Q: What does r²SCAN+D3(BJ) give for rhombohedral SnCdSeTe (R3m)?
A: The volume is 33.4 A^3/atom.

Q: What does r²SCAN give for the (100) surface of SrPtGa3 (I4mm) (10.9 Å film)?
A: The vacuum work function is 3.83 eV.

Task: estimate the GGA-PBEsol result for a (110)-oriented film of Cu2RhHf3 (about 9 Å thick ({110} on the underlying cubic axes), with Ni for the outermost Cu).
Answer: computed energy band gap 0.00 eV

Task: estimate the GGA-PBEsol result for a (110)-oriented cubic MnTa surface (Pm-3m) (12.8 Å film).
Answer: vacuum work function 4.73 eV

Task: estimate the vdW-DF2 result for tetragonal Ni3Co5 (I-4m2).
Answer: D(E) averaged from about 0.4 eV below to about 0.4 eV above EF 1.149 states/eV per atom, near-EF spin polarization -57.73 % and maximum spin magnetic moment on a single atom 1.608 μ_B

Q: What does BEEF-vdW give for Ge substituting for Si in YRe4Si2 (P42/mnm) (1 in 8) (remark: doubtful: it includes the strain energy of another functional's geometry)?
A: The ΔE_sub is 0.90 eV.

Q: What does vdW-DF-cx give for tetragonal RhCaGeSi2 (I4mm)?
A: The D(E) averaged from about 0.4 eV below to about 0.4 eV above EF is 0.374 states/eV per atom.

Q: What does r²SCAN+rVV10 give for a selenium-on-titanium substitution (Se(Ti)) in ramsdellite TiO2 (Pnma) (1 in 8)?
A: The computed widest band gap in the vicinity of the Fermi level is 2.193 eV and the computed energy gap between occupied and unoccupied states is 2.193 eV.
When undoped TiO2 (anatase, I41/amd) is measured, the band gap is 3.2 eV.

Task: estimate the HSEsol result for a magnesium-on-copper substitution (Mg(Cu)) in monoclinic GaCrCu2O4 (C2/m) (1 in 8).
Answer: computed widest band gap in the vicinity of the Fermi level 1.949 eV, computed energy gap between occupied and unoccupied states 0.297 eV, total spin magnetic moment of the cell 1 μ_B and maximum spin magnetic moment on a single atom 2.599 μ_B
In the lab, CuGa0.5Cr0.5O2 (alloy, rhombohedral delafossite, R-3m) shows a band gap of 2.79 eV (film, 300 K, UV-Vis transmittance).

Q: What does GGA-PBEsol give for a (311)-oriented L12 SnPd3 surface (6.0 Å film)?
A: The mean NN distance is 2.688 angstrom, the z_max − z_min of the slab's atomic positions is 4.632 angstrom and the minimum atomic pair distance r_min is 2.673 angstrom.

Q: What does HSEsol give for a (100)-oriented tetragonal AlNiTi2 surface (I4/mmm) (8.2 Å film)?
A: The D(E) averaged from about 0.2 eV below to about 0.2 eV above EF is 0.587 states/eV per atom.

Q: What does GGA-PBEsol give for a titanium-on-yttrium substitution (Ti(Y)) in tetragonal CoYSi (P4/nmm) (1 in 8)?
A: The ΔE_sub is 0.56 eV.

Task: estimate the GGA-PBEsol result for orthorhombic Cu2GeS2Te (Imm2).
Answer: lowest optical-branch frequency at the BZ center (negative for an imaginary mode) 66.60 cm⁻¹

Task: estimate the r²SCAN result for Cs substituting for Ba (site 2 of 2) in Ba6NO3F2 (C2/m) (1 in 18).
Answer: lattice parameter a 6.861 angstrom, lattice constant b 11.91 angstrom, c-axis length 6.870 angstrom, mean dopant-site bond length (CN = 6) 3.035 angstrom and volumetric strain based on volume per atom 1.404 %

Task: estimate the r²SCAN result for triclinic HgAg2GeTe3S (P1).
Answer: mean separation ⟨d⟩ between sulfur and its 4 closest neighbors 2.520 angstrom

Task: estimate the optB86b-vdW result for the (110) surface of CaYIr (F-43m) (11.9 Å film) (remark: doubtful: it includes the strain energy of another functional's geometry).
Answer: specific surface energy 1.08 J/m²